First-principles data

Q: What does r2SCAN give for IrTiBaO6 [P312, No. 149]?
A: The volume per atom is 14.9 Å³/atom.

Task: estimate the r2SCAN+rVV10 result for Ni2SbP [Pnma].
Answer: volume per atom 14.6 Å³/atom

Task: estimate the r2SCAN result for TiIn2CaO6 [R3, No. 146].
Answer: volume per atom 12.3 Å³/atom

Task: estimate the r2SCAN+rVV10 result for Sn3Sb2Te6 [R-3m, No. 166].
Answer: volume per atom 32.3 Å³/atom

Task: estimate the r2SCAN result for CrMoSi4 [Cmmm, No. 65].
Answer: volume per atom 12.6 Å³/atom

Task: estimate the HSE06 result for agricolaite (K4UO11C3).
Answer: volume per atom 15.5 Å³/atom
When K4UO11C3 (C2/c) is measured, the volume is 15.11 Å³/atom (diffraction).

Task: estimate the r2SCAN+rVV10 result for GeTa2O7 [Pnna, No. 52].
Answer: volume per atom 10.9 Å³/atom

Q: What does r2SCAN give for Ir5Ca [P6/mmm, No. 191]?
A: The volume per atom is 17.3 Å³/atom.

Task: estimate the r2SCAN+U result for Ag2MoO5 [I41/a].
Answer: volume per atom 14.1 Å³/atom

Task: estimate the r2SCAN result for WTi2CoN5 [Pmn2_1, No. 31].
Answer: volume per atom 9.9 Å³/atom

Q: What does r2SCAN give for Cr3VSi8 [P4/mmm, No. 123]?
A: The volume per atom is 11.8 Å³/atom.

Q: What does r2SCAN+rVV10 give for Fe2TaAs3 [Pmn2_1, No. 31]?
A: The volume per atom is 15.0 Å³/atom.